{"compound": "ScAlP₂", "space_group": "R-3m", "method": "PBE", "average volume per atom [Å³/atom]": 18}
{"compound": "SnCSi₁₄", "space_group": "P-42m", "method": "PBEsol", "average volume per atom [Å³/atom]": 19}
{"compound": "Cr₂HfO₅", "space_group": "C2/c", "method": "PBE+U", "average volume per atom [Å³/atom]": 11}
{"compound": "Zr₂NO", "space_group": "R-3m", "method": "SevenNet-l3i5 (machine-learned potential)", "average volume per atom [Å³/atom]": 12}
{"compound": "PdSe₂", "space_group": "Pa-3", "method": "PET-OMat-S (machine-learned potential)", "average volume per atom [Å³/atom]": 21, "experimental value": "PdSe2 (Pbca): volume 21.20 Å³/atom (diffraction)"}
{"compound": "ordered Sn₀.₂₅Si₀.₇₅", "space_group": "P3m1", "system": "(0001) plane strained biaxially by +1.6%", "method": "GFN1-xTB (tight binding)", "average volume per atom [Å³/atom]": 25}
{"compound": "Cs₂Mn₃TiF₁₂", "space_group": "R-3m", "method": "PBE+U", "average volume per atom [Å³/atom]": 18}
{"compound": "ordered RbCl₀.₅Br₀.₅", "space_group": "P4/mmm", "method": "PBE", "average volume per atom [Å³/atom]": 34}